Relaxed structures from a DFT study of interstitial Ti in SiC (F-43m)

They can include metastable forms and reference structures, such as a clean host or a free molecule. Learned potentials proposed many of the starting structures, and made any amorphous part.

A periodic cell (C36Si36Ti, charge +3, net moment 1 μB), relaxed in DD-RSH-CAM:
73
Lattice="0 -4.3567 8.7134 8.7134 0 4.3567 -4.3567 8.7134 0" pbc="T T T"
C 1.103 1.086 1.078
C -1.091 3.263 1.084
Si 2.176 0.021 2.196
Si 0.016 2.175 2.156
Si 2.161 4.341 2.177
Si -2.167 4.355 2.178
Si 0.022 6.539 2.2
C -1.062 1.056 3.218
C 1.089 -1.08 3.258
C 3.27 1.086 3.266
C 1.085 3.253 3.261
C -1.089 5.444 3.264
C 3.224 5.418 3.295
C 1.097 7.628 3.275
Si 0.007 -0.005 4.348
Si 2.202 2.181 4.333
Si 0.043 4.389 4.319
Si -2.169 6.562 4.331
Si 4.358 0 4.354
Si 8.674 0.034 4.391
Si 6.535 2.154 4.375
Si 4.353 4.351 4.36
Si 2.16 6.541 4.373
C 3.28 -1.098 5.439
C 1.134 1.06 5.415
C 5.444 1.078 5.448
C -1.063 3.297 5.423
C 3.263 3.267 5.434
C -3.287 5.491 5.406
C 3.27 7.609 5.443
C 1.088 5.441 5.457
C 5.422 5.424 5.481
Si -0.002 -2.18 6.54
Si 4.379 -2.16 6.528
Si 2.203 -0.023 6.527
Si 6.529 -0.02 6.513
Ti -2.18 2.19 6.532
Si 0.227 2.155 6.538
Si 4.341 2.169 6.505
Si 2.203 4.371 6.525
Si -2.171 4.607 6.527
Si 4.345 6.542 6.557
C 1.093 -1.092 7.615
C 5.458 -1.087 7.623
C 3.264 1.093 7.615
C -3.288 3.306 7.636
C 1.123 3.293 7.635
C 5.422 3.279 7.586
C 3.27 5.443 7.621
C -1.045 1.079 7.653
C -1.057 5.496 7.651
Si 6.523 2.147 8.481
Si 2.179 -2.163 8.727
Si 6.527 -2.204 8.697
Si 0.046 -0.032 8.749
Si 4.314 -0.034 8.669
Si 2.18 2.172 8.711
Si 0.007 4.368 8.718
Si 4.353 4.366 8.703
Si -2.163 2.161 8.937
C 5.439 -3.263 9.8
C 3.264 -1.084 9.812
C 7.634 -1.12 9.779
C 1.093 1.096 9.806
C 5.407 1.077 9.772
C -1.066 3.292 9.841
C 3.234 3.295 9.787
Si 4.338 -2.201 10.885
Si 6.529 -0.207 10.894
Si 4.13 2.163 10.89
Si 2.153 4.377 10.898
C 7.623 -3.268 11.974
C 5.426 -1.13 12.001

A periodic cell (C36Si36Ti, charge +2, net moment 2 μB), relaxed in DD-RSH-CAM:
73
Lattice="0 -4.3567 8.7134 8.7134 0 4.3567 -4.3567 8.7134 0" pbc="T T T"
C 1.101 1.089 1.081
C -1.09 3.257 1.095
Si 2.179 0.021 2.192
Si 0.012 2.174 2.165
Si 2.164 4.34 2.178
Si -2.169 4.352 2.18
Si 0.027 6.536 2.197
C -1.068 1.059 3.221
C 1.089 -1.075 3.256
C 3.271 1.088 3.267
C 1.085 3.254 3.264
C -1.089 5.447 3.262
C 3.226 5.421 3.292
C 1.101 7.627 3.275
Si 2.198 2.181 4.337
Si 0.038 4.389 4.323
Si -2.172 6.564 4.329
Si 0.001 0.001 4.352
Si 4.359 0.001 4.353
Si 8.679 0.036 4.387
Si 6.533 2.163 4.372
Si 4.357 4.357 4.357
Si 2.168 6.54 4.371
C 3.278 -1.097 5.436
C 1.132 1.063 5.417
C 5.443 1.08 5.446
C -1.065 3.312 5.421
C 3.263 3.269 5.433
C -3.292 5.499 5.403
C 3.272 7.613 5.443
C 1.091 5.442 5.453
C 5.426 5.428 5.481
Si -0.007 -2.17 6.538
Si 4.38 -2.161 6.524
Si 2.2 -0.023 6.528
Si 6.529 -0.017 6.514
Ti -2.18 2.221 6.534
Si 4.336 2.169 6.507
Si 2.2 4.369 6.526
Si -2.171 4.616 6.525
Si 0.21 2.135 6.565
Si 4.348 6.543 6.553
C 1.099 -1.099 7.617
C 5.457 -1.091 7.614
C 3.262 1.084 7.614
C -3.289 3.32 7.638
C 1.124 3.29 7.638
C 5.415 3.279 7.585
C 3.269 5.445 7.62
C -1.036 1.039 7.667
C -1.053 5.5 7.651
Si 6.493 2.129 8.5
Si 2.18 -2.165 8.728
Si 6.529 -2.195 8.698
Si 0.035 -0.041 8.742
Si 4.324 -0.041 8.68
Si 2.18 2.166 8.71
Si 0.011 4.368 8.718
Si 4.351 4.365 8.704
Si -2.129 2.139 8.925
C 5.442 -3.26 9.801
C 3.259 -1.09 9.812
C 7.63 -1.11 9.78
C 5.393 1.037 9.762
C 1.095 1.086 9.807
C -1.058 3.293 9.843
C 3.231 3.294 9.783
Si 4.342 -2.193 10.887
Si 6.528 -0.166 10.892
Si 4.145 2.141 10.858
Si 2.159 4.377 10.896
C 7.621 -3.262 11.975
C 5.428 -1.12 11.999

A periodic cell (C36Si36Ti, charge +1, net moment 1 μB), relaxed in DD-RSH-CAM:
73
Lattice="0 -4.3567 8.7134 8.7134 0 4.3567 -4.3567 8.7134 0" pbc="T T T"
C 1.099 1.07 1.066
C -1.088 3.237 1.08
Si 0.011 2.153 2.148
Si 2.18 0.004 2.171
Si -2.167 4.333 2.166
Si 2.166 4.324 2.163
Si 0.026 6.515 2.177
C 1.089 -1.091 3.236
C -1.067 1.038 3.203
C 3.272 1.07 3.25
C 1.084 3.234 3.246
C -1.086 5.428 3.245
C 3.223 5.4 3.28
C 1.1 7.611 3.258
Si -0.003 -0.014 4.336
Si 4.359 -0.015 4.337
Si 2.195 2.161 4.322
Si 4.359 4.343 4.341
Si 0.034 4.367 4.314
Si -2.173 6.543 4.31
Si 8.679 0.019 4.366
Si 6.534 2.147 4.355
Si 2.168 6.521 4.355
C 3.278 -1.115 5.42
C 1.129 1.042 5.399
C 5.443 1.063 5.43
C 3.264 3.25 5.417
C -1.066 3.307 5.407
C 1.091 5.424 5.436
C -3.3 5.49 5.378
C 3.27 7.595 5.426
C 5.424 5.403 5.47
Si -0.01 -2.19 6.521
Si 2.196 -0.039 6.511
Si 6.529 -0.033 6.499
Si 0.189 2.102 6.548
Ti -2.194 2.224 6.534
Si 4.339 2.151 6.495
Si 2.196 4.349 6.509
Si -2.162 4.618 6.493
Si 0.022 6.531 6.508
Si 4.349 6.523 6.534
C 1.1 -1.122 7.602
C 5.454 -1.106 7.6
C 3.26 1.066 7.595
C -3.304 3.317 7.613
C 1.117 3.267 7.616
C 5.42 3.257 7.575
C 3.266 5.427 7.601
C -1.048 5.487 7.639
C -1.023 1.017 7.659
Si 6.499 2.102 8.499
Si 2.182 -2.189 8.713
Si 6.528 -2.212 8.684
Si 0.036 -0.051 8.726
Si 4.324 -0.047 8.67
Si 2.177 2.147 8.691
Si 0.008 4.352 8.698
Si 4.35 4.351 8.687
Si -2.104 2.086 8.911
C 5.384 1.031 9.748
C 5.441 -3.278 9.784
C 3.258 -1.108 9.796
C 7.626 -1.124 9.765
C 1.1 1.068 9.795
C -1.056 3.275 9.825
C 3.226 3.279 9.763
Si 4.138 2.109 10.83
Si 4.344 -2.209 10.87
Si 6.541 -0.159 10.883
Si 2.16 4.362 10.877
C 7.618 -3.279 11.959
C 5.432 -1.134 11.98

A periodic cell (C36Si36Ti), relaxed in DD-RSH-CAM with forces of up to 0.11 eV/Å left:
73
Lattice="0 -4.3567 8.7134 8.7134 0 4.3567 -4.3567 8.7134 0" pbc="T T T"
C 1.102 1.087 1.082
C -1.086 3.251 1.104
Si 2.183 0.019 2.185
Si 0.01 2.168 2.171
Si 2.17 4.342 2.183
Si -2.167 4.353 2.184
Si 0.03 6.529 2.194
C -1.069 1.056 3.22
C 1.088 -1.071 3.252
C 3.271 1.087 3.266
C 1.084 3.252 3.264
C -1.085 5.447 3.262
C 3.225 5.42 3.297
C 1.104 7.628 3.276
Si 2.192 2.179 4.341
Si 0.029 4.382 4.33
Si -2.175 6.561 4.325
Si -0.008 0.008 4.354
Si 4.36 0.004 4.352
Si 8.682 0.037 4.376
Si 6.536 2.172 4.368
Si 4.363 4.366 4.353
Si 2.173 6.538 4.37
C 3.276 -1.096 5.434
C 1.125 1.064 5.419
C 5.444 1.083 5.445
C -1.076 3.326 5.414
C 3.263 3.269 5.431
C -3.302 5.51 5.394
C 3.271 7.615 5.441
C 1.091 5.441 5.452
C 5.431 5.428 5.482
Si -0.012 -2.166 6.538
Si 4.377 -2.165 6.524
Si 2.194 -0.018 6.531
Si 6.529 -0.012 6.517
Si 4.336 2.169 6.513
Ti -2.189 2.252 6.548
Si 2.194 4.364 6.527
Si -2.166 4.634 6.514
Si 4.353 6.541 6.547
Si 0.178 2.108 6.593
C 1.107 -1.108 7.619
C 5.453 -1.089 7.611
C 3.262 1.079 7.612
C -3.309 3.339 7.618
C 1.121 3.281 7.637
C 5.411 3.28 7.586
C 3.264 5.447 7.615
C -1.02 1 7.678
C -1.045 5.504 7.655
Si 6.485 2.119 8.513
Si 2.185 -2.172 8.726
Si 6.528 -2.19 8.7
Si 0.033 -0.041 8.738
Si 4.332 -0.031 8.693
Si 2.178 2.16 8.707
Si 0.009 4.366 8.71
Si 4.347 4.37 8.701
Si -2.079 2.097 8.909
C 5.442 -3.259 9.801
C 3.257 -1.093 9.813
C 7.624 -1.102 9.779
C 5.382 1.031 9.763
C 1.104 1.079 9.814
C -1.047 3.29 9.844
C 3.224 3.297 9.775
Si 4.145 2.125 10.837
Si 4.346 -2.188 10.888
Si 6.55 -0.129 10.911
Si 2.165 4.38 10.893
C 7.619 -3.257 11.976
C 5.43 -1.114 11.996

A periodic cell (C36Si36Ti, charge -2), relaxed in DD-RSH-CAM:
73
Lattice="0 -4.3567 8.7134 8.7134 0 4.3567 -4.3567 8.7134 0" pbc="T T T"
C 1.109 1.081 1.077
C -1.079 3.246 1.092
Si 2.188 0.006 2.179
Si 0.016 2.166 2.166
Si -2.162 4.342 2.175
Si 0.034 6.531 2.181
C 1.097 -1.085 3.249
C -1.064 1.051 3.219
C 1.099 3.242 3.249
C 3.28 1.078 3.258
C -1.078 5.445 3.251
C 3.234 5.409 3.279
C 1.11 7.62 3.267
Si 4.368 -0.009 4.346
Si 2.2 2.175 4.333
Si 0.033 4.361 4.317
Si 4.37 4.353 4.345
Si -2.167 6.549 4.327
Si -0.001 -0.005 4.351
Si 8.698 0.012 4.374
Si 6.543 2.168 4.361
Si 2.184 6.533 4.358
C 3.286 -1.108 5.428
C 1.136 1.053 5.411
C 5.452 1.072 5.44
C -1.03 3.29 5.386
C 3.268 3.26 5.425
C 1.102 5.434 5.436
C -3.284 5.487 5.399
C 3.276 7.605 5.44
C 5.434 5.418 5.476
Si 0.003 -2.175 6.532
Si 2.195 -0.031 6.52
Si 6.536 -0.024 6.518
Ti -2.179 2.201 6.534
Si 0.19 2.157 6.543
Si 4.345 2.166 6.509
Si 2.204 4.358 6.523
Si -2.158 4.571 6.509
Si 0.028 6.536 6.513
Si 4.358 6.535 6.546
C 1.108 -1.112 7.613
C 5.459 -1.105 7.603
C 3.264 1.071 7.601
C 1.135 3.284 7.634
C 5.416 3.274 7.576
C 3.275 5.438 7.617
C -1.042 5.487 7.639
C -1.021 1.019 7.667
C -3.299 3.294 7.654
Si 6.511 2.152 8.521
Si 2.189 -2.181 8.713
Si 6.536 -2.194 8.695
Si 0.027 -0.039 8.721
Si 4.349 -0.036 8.68
Si 2.185 2.161 8.7
Si 4.365 4.347 8.706
Si 0.014 4.352 8.701
Si -2.124 2.146 8.903
C 5.394 1.014 9.737
C 5.449 -3.267 9.793
C 3.267 -1.102 9.794
C 7.644 -1.125 9.769
C 1.106 1.074 9.801
C -1.04 3.289 9.839
C 3.233 3.286 9.77
Si 4.177 2.146 10.848
Si 4.352 -2.191 10.875
Si 6.528 -0.174 10.88
Si 2.181 -0.026 10.881
Si 2.174 4.367 10.883
C 7.629 -3.269 11.972
C 5.424 -1.137 11.998

A periodic cell (C36Si36Ti, charge +2), relaxed in DD-RSH-CAM:
73
Lattice="0 -4.3567 8.7134 8.7134 0 4.3567 -4.3567 8.7134 0" pbc="T T T"
C 1.099 1.069 1.062
C -1.088 3.245 1.067
Si 0.013 2.156 2.139
Si 2.177 0.007 2.175
Si -2.165 4.333 2.163
Si 2.161 4.324 2.161
Si 0.022 6.52 2.179
C 1.09 -1.095 3.237
C -1.065 1.037 3.2
C 1.084 3.234 3.243
C -1.086 5.426 3.245
C 3.271 1.07 3.251
C 3.22 5.396 3.282
C 1.098 7.611 3.259
Si 0.002 -0.02 4.333
Si 4.359 -0.016 4.339
Si 2.199 2.162 4.319
Si 4.356 4.336 4.345
Si 0.04 4.369 4.312
Si -2.169 6.542 4.312
Si 8.675 0.014 4.371
Si 6.536 2.139 4.356
Si 2.163 6.522 4.359
C 3.279 -1.115 5.423
C 1.13 1.039 5.396
C 5.445 1.061 5.431
C 3.266 3.247 5.418
C -1.054 3.297 5.416
C 1.09 5.424 5.44
C -3.294 5.481 5.381
C 3.269 7.591 5.429
C 5.418 5.398 5.474
Si -0.005 -2.2 6.521
Si 2.198 -0.04 6.509
Si 6.528 -0.036 6.497
Si 0.202 2.131 6.508
Ti -2.198 2.194 6.534
Si 4.345 2.151 6.493
Si 2.2 4.35 6.507
Si -2.152 4.605 6.485
Si 0.022 6.532 6.512
Si 4.345 6.522 6.538
C 1.092 -1.114 7.6
C 5.455 -1.102 7.609
C 3.261 1.074 7.594
C -3.298 3.294 7.624
C 1.115 3.269 7.612
C 5.431 3.253 7.58
C 3.268 5.423 7.602
C -1.053 5.482 7.638
C -1.038 1.067 7.651
Si 6.53 2.117 8.494
Si 2.179 -2.187 8.713
Si 6.527 -2.222 8.681
Si 0.043 -0.039 8.729
Si 4.311 -0.043 8.661
Si 2.177 2.154 8.691
Si 4.354 4.349 8.689
Si 0.006 4.353 8.701
Si -2.137 2.11 8.935
C 5.439 -3.281 9.783
C 3.261 -1.104 9.796
C 7.633 -1.137 9.761
C 1.097 1.078 9.792
C 5.388 1.058 9.764
C -1.063 3.28 9.827
C 3.228 3.28 9.766
Si 4.121 2.122 10.849
Si 4.34 -2.216 10.868
Si 6.534 -0.198 10.864
Si 2.156 4.362 10.879
C 7.622 -3.284 11.958
C 5.434 -1.142 11.98

A periodic cell (C36Si36Ti, net moment 2 μB), relaxed in DD-RSH-CAM with forces of up to 0.13 eV/Å left:
73
Lattice="0 -4.3567 8.7134 8.7134 0 4.3567 -4.3567 8.7134 0" pbc="T T T"
C 1.099 1.088 1.083
C -1.087 3.257 1.096
Si 2.18 0.021 2.19
Si 0.009 2.173 2.168
Si 2.169 4.34 2.175
Si -2.167 4.351 2.184
Si 0.026 6.538 2.191
C -1.07 1.06 3.226
C 1.089 -1.075 3.256
C 3.272 1.089 3.268
C 1.09 3.251 3.257
C 3.224 5.416 3.292
C -1.085 5.452 3.259
C 1.101 7.63 3.275
Si 2.195 2.181 4.341
Si 0.032 4.377 4.325
Si -2.171 6.559 4.332
Si -0.005 0.003 4.357
Si 4.36 0.003 4.356
Si 8.681 0.029 4.386
Si 6.535 2.168 4.372
Si 4.36 4.36 4.357
Si 2.171 6.54 4.37
C 3.279 -1.097 5.436
C 1.127 1.061 5.418
C 5.445 1.081 5.449
C -1.04 3.307 5.401
C 3.264 3.268 5.435
C 1.094 5.443 5.447
C -3.292 5.498 5.403
C 3.269 7.612 5.446
C 5.423 5.423 5.489
Si -0.005 -2.173 6.537
Si 2.191 -0.021 6.526
Si 6.53 -0.015 6.522
Si 0.182 2.164 6.536
Si 4.34 2.171 6.516
Si 2.197 4.368 6.527
Si -2.147 4.597 6.499
Si 0.021 6.546 6.521
Ti -2.199 2.219 6.557
Si 4.348 6.541 6.554
C 1.097 -1.102 7.619
C 5.453 -1.093 7.615
C 3.258 1.083 7.609
C 1.121 3.291 7.635
C 5.419 3.277 7.593
C 3.268 5.445 7.622
C -1.051 5.498 7.648
C -1.029 1.044 7.672
C -3.308 3.31 7.653
Si 6.516 2.152 8.534
Si 2.182 -2.173 8.725
Si 6.529 -2.193 8.701
Si 0.028 -0.028 8.736
Si 4.331 -0.027 8.682
Si 2.176 2.168 8.707
Si 0.005 4.366 8.712
Si 4.355 4.361 8.711
Si -2.121 2.133 8.932
C 5.44 -3.26 9.8
C 3.259 -1.091 9.805
C 7.634 -1.116 9.778
C 5.387 1.036 9.752
C 1.097 1.087 9.808
C -1.053 3.3 9.848
C 3.224 3.295 9.779
Si 4.148 2.137 10.85
Si 4.342 -2.189 10.884
Si 6.523 -0.163 10.883
Si 2.162 4.378 10.891
C 7.621 -3.262 11.977
C 5.424 -1.125 12.002

A periodic cell (C36Si36Ti, net moment 4 μB), relaxed in DD-RSH-CAM:
73
Lattice="0 -4.3567 8.7134 8.7134 0 4.3567 -4.3567 8.7134 0" pbc="T T T"
C 1.096 1.097 1.089
C -1.089 3.257 1.1
Si 2.177 0.014 2.184
Si 0.009 2.177 2.175
Si 2.175 4.342 2.176
Si -2.169 4.358 2.178
Si 0.022 6.54 2.185
C -1.073 1.064 3.235
C 1.089 -1.079 3.256
C 3.271 1.084 3.263
C 1.095 3.257 3.261
C 3.227 5.427 3.29
C -1.085 5.457 3.255
C 1.098 7.63 3.272
Si 2.198 2.182 4.337
Si 0.034 4.383 4.323
Si -2.171 6.557 4.333
Si -0.002 -0.001 4.354
Si 4.359 0.001 4.355
Si 8.684 0.032 4.388
Si 6.53 2.17 4.377
Si 4.36 4.362 4.354
Si 2.172 6.548 4.37
C 3.278 -1.099 5.437
C 1.134 1.062 5.416
C -1.027 3.316 5.388
C 3.265 3.268 5.433
C -3.284 5.488 5.413
C 1.099 5.45 5.445
C 3.264 7.621 5.449
C 5.441 1.08 5.453
C 5.43 5.433 5.473
Si -0.003 -2.175 6.542
Si 2.192 -0.024 6.529
Si 6.526 -0.013 6.529
Ti -2.179 2.186 6.536
Si 0.191 2.168 6.536
Si 4.341 2.173 6.52
Si 2.2 4.37 6.524
Si -2.173 4.556 6.526
Si 0.019 6.542 6.522
Si 4.35 6.544 6.546
C 1.101 -1.105 7.623
C 5.449 -1.1 7.615
C 3.257 1.082 7.613
C 1.129 3.29 7.635
C 5.42 3.282 7.59
C 3.272 5.445 7.62
C -1.06 5.486 7.643
C -1.02 1.016 7.666
C -3.321 3.327 7.678
Si 6.526 2.174 8.549
Si 2.18 -2.173 8.725
Si 6.529 -2.196 8.696
Si 0.027 -0.033 8.739
Si 4.332 -0.033 8.684
Si 2.181 2.17 8.71
Si 0.004 4.357 8.707
Si 4.358 4.359 8.71
Si -2.175 2.189 8.876
C 5.438 -3.262 9.796
C 3.258 -1.096 9.804
C 7.637 -1.127 9.773
C 5.379 1.024 9.752
C 1.102 1.086 9.808
C -1.06 3.29 9.833
C 3.228 3.297 9.783
Si 4.341 -2.191 10.883
Si 6.534 -0.189 10.895
Si 4.168 2.173 10.877
Si 2.161 4.38 10.895
C 7.611 -3.254 11.984
C 5.417 -1.131 12.005

A periodic cell (C36Si36Ti, charge -1, net moment 3 μB), relaxed in DD-RSH-CAM:
73
Lattice="0 -4.3567 8.7134 8.7134 0 4.3567 -4.3567 8.7134 0" pbc="T T T"
C 1.093 1.096 1.089
C -1.088 3.257 1.1
Si 2.176 0.016 2.182
Si 0.008 2.176 2.176
Si 2.176 4.344 2.177
Si -2.168 4.358 2.18
Si 0.021 6.539 2.183
C -1.073 1.061 3.232
C 1.09 -1.078 3.255
C 3.271 1.084 3.264
C 1.095 3.256 3.26
C 3.227 5.424 3.291
C -1.082 5.456 3.256
C 1.098 7.63 3.272
Si 2.196 2.18 4.338
Si 0.032 4.38 4.328
Si -2.172 6.554 4.332
Si -0.005 0.002 4.354
Si 4.36 0.002 4.355
Si 8.685 0.031 4.384
Si 6.531 2.171 4.375
Si 4.362 4.365 4.354
Si 2.173 6.546 4.37
C 3.279 -1.099 5.437
C 1.133 1.059 5.415
C -1.024 3.319 5.391
C 3.266 3.267 5.434
C -3.289 5.493 5.407
C 1.099 5.45 5.444
C 3.265 7.62 5.449
C 5.442 1.08 5.453
C 5.43 5.429 5.475
Si -0.004 -2.177 6.542
Si 2.19 -0.022 6.529
Si 6.526 -0.013 6.53
Ti -2.181 2.197 6.536
Si 0.185 2.154 6.544
Si 4.342 2.172 6.521
Si 2.198 4.37 6.524
Si -2.173 4.573 6.524
Si 0.019 6.539 6.523
Si 4.351 6.542 6.545
C 1.101 -1.107 7.623
C 5.447 -1.099 7.616
C 3.256 1.082 7.61
C 1.128 3.288 7.635
C 5.421 3.28 7.591
C 3.271 5.444 7.619
C -1.055 5.49 7.646
C -1.011 1.021 7.67
C -3.323 3.331 7.676
Si 6.521 2.162 8.552
Si 2.179 -2.178 8.725
Si 6.529 -2.196 8.697
Si 0.029 -0.027 8.737
Si 4.33 -0.027 8.686
Si 2.18 2.167 8.71
Si 0.005 4.361 8.707
Si 4.359 4.361 8.71
Si -2.168 2.176 8.873
C 5.439 -3.262 9.797
C 3.258 -1.098 9.805
C 7.634 -1.123 9.775
C 5.373 1.026 9.75
C 1.103 1.086 9.812
C -1.061 3.292 9.832
C 3.229 3.296 9.784
Si 4.343 -2.191 10.883
Si 6.533 -0.17 10.895
Si 4.172 2.16 10.871
Si 2.163 4.381 10.895
C 7.61 -3.254 11.984
C 5.42 -1.128 12.003

A periodic cell (C36Si36Ti, charge -1, net moment 1 μB), relaxed in DD-RSH-CAM with forces of up to 0.16 eV/Å left:
73
Lattice="0 -4.3567 8.7134 8.7134 0 4.3567 -4.3567 8.7134 0" pbc="T T T"
C 1.101 1.09 1.087
C -1.086 3.254 1.101
Si 2.182 0.017 2.19
Si 0.01 2.175 2.174
Si 2.176 4.342 2.18
Si -2.166 4.354 2.183
Si 0.023 6.535 2.192
C -1.071 1.057 3.219
C 1.087 -1.075 3.257
C 3.274 1.089 3.264
C 1.092 3.252 3.26
C 3.224 5.42 3.296
C -1.086 5.451 3.263
C 1.101 7.63 3.272
Si 2.195 2.181 4.34
Si 0.03 4.376 4.324
Si -2.174 6.558 4.333
Si -0.011 0.007 4.356
Si 4.359 0.002 4.353
Si 8.684 0.028 4.384
Si 6.538 2.176 4.367
Si 4.361 4.364 4.351
Si 2.173 6.543 4.368
C 3.277 -1.097 5.436
C 1.126 1.064 5.42
C 5.446 1.082 5.445
C -1.051 3.308 5.392
C 3.264 3.269 5.432
C 1.093 5.443 5.447
C -3.293 5.495 5.407
C 3.267 7.614 5.447
C 5.428 5.43 5.481
Si -0.006 -2.168 6.542
Si 4.375 -2.168 6.522
Si 2.191 -0.018 6.53
Si 6.528 -0.016 6.523
Ti -2.194 2.222 6.538
Si 4.336 2.171 6.514
Si 2.194 4.364 6.527
Si -2.162 4.591 6.521
Si 0.171 2.145 6.564
Si 4.348 6.543 6.552
C 1.104 -1.104 7.622
C 5.45 -1.094 7.613
C 3.261 1.081 7.612
C 1.122 3.285 7.638
C 5.41 3.281 7.583
C 3.266 5.442 7.619
C -1.049 5.499 7.649
C -1.028 1.019 7.678
C -3.312 3.312 7.655
Si 6.514 2.156 8.516
Si 2.184 -2.173 8.724
Si 6.53 -2.189 8.698
Si 0.025 -0.032 8.735
Si 4.336 -0.027 8.689
Si 2.179 2.165 8.707
Si 0.002 4.362 8.706
Si 4.353 4.361 8.709
Si -2.12 2.144 8.902
C 5.442 -3.261 9.798
C 3.26 -1.091 9.806
C 7.634 -1.116 9.776
C 5.383 1.032 9.757
C 1.101 1.084 9.814
C -1.052 3.295 9.845
C 3.224 3.297 9.776
Si 4.345 -2.185 10.883
Si 6.551 -0.156 10.907
Si 4.15 2.146 10.855
Si 2.168 4.38 10.893
C 7.623 -3.26 11.979
C 5.422 -1.122 11.999

A periodic cell (C36Si36Ti, charge +1, net moment 3 μB), relaxed in DD-RSH-CAM:
73
Lattice="0 -4.3567 8.7134 8.7134 0 4.3567 -4.3567 8.7134 0" pbc="T T T"
C 1.101 1.073 1.067
C -1.09 3.242 1.079
Si 2.178 0.001 2.177
Si 0.011 2.158 2.15
Si -2.171 4.338 2.163
Si 0.026 6.523 2.177
C 1.088 -1.095 3.243
C -1.069 1.043 3.208
C 1.089 3.237 3.242
C -1.088 5.435 3.243
C 3.27 1.07 3.251
C 3.227 5.404 3.273
C 1.099 7.612 3.259
Si -0.002 -0.018 4.338
Si 4.358 -0.017 4.339
Si 2.196 2.165 4.321
Si 4.358 4.34 4.339
Si 0.034 4.365 4.303
Si -2.173 6.542 4.318
Si 8.682 0.012 4.373
Si 6.533 2.148 4.358
Si 2.169 6.524 4.353
C 3.278 -1.115 5.421
C 1.131 1.045 5.402
C 5.443 1.062 5.433
C -1.046 3.28 5.381
C 3.262 3.252 5.416
C 1.092 5.426 5.433
C -3.286 5.471 5.395
C 3.268 7.596 5.43
C 5.424 5.413 5.465
Si -0.003 -2.19 6.523
Si 2.195 -0.04 6.512
Si 6.528 -0.034 6.504
Ti -2.183 2.177 6.519
Si 0.2 2.154 6.523
Si 4.337 2.156 6.495
Si 2.2 4.352 6.511
Si -2.169 4.557 6.507
Si 0.02 6.531 6.507
Si 4.347 6.526 6.54
C 1.097 -1.115 7.602
C 5.453 -1.111 7.599
C 3.261 1.067 7.597
C -3.303 3.285 7.645
C 1.127 3.276 7.622
C 5.413 3.265 7.567
C 3.269 5.428 7.607
C -1.057 5.474 7.628
C -1.043 1.023 7.65
Si 6.517 2.149 8.494
Si 2.18 -2.184 8.707
Si 6.528 -2.211 8.683
Si 0.027 -0.051 8.721
Si 4.331 -0.051 8.665
Si 2.179 2.153 8.693
Si 0.006 4.345 8.696
Si 4.355 4.342 8.693
Si -2.154 2.155 8.903
C 5.397 1.02 9.741
C 5.438 -3.277 9.783
C 3.261 -1.107 9.79
C 7.638 -1.139 9.76
C 1.095 1.071 9.789
C -1.056 3.279 9.829
C 3.227 3.279 9.766
Si 4.34 -2.208 10.869
Si 6.525 -0.21 10.874
Si 2.168 -0.033 10.872
Si 4.154 2.151 10.859
Si 2.158 4.36 10.878
C 7.62 -3.279 11.962
C 5.418 -1.149 11.989
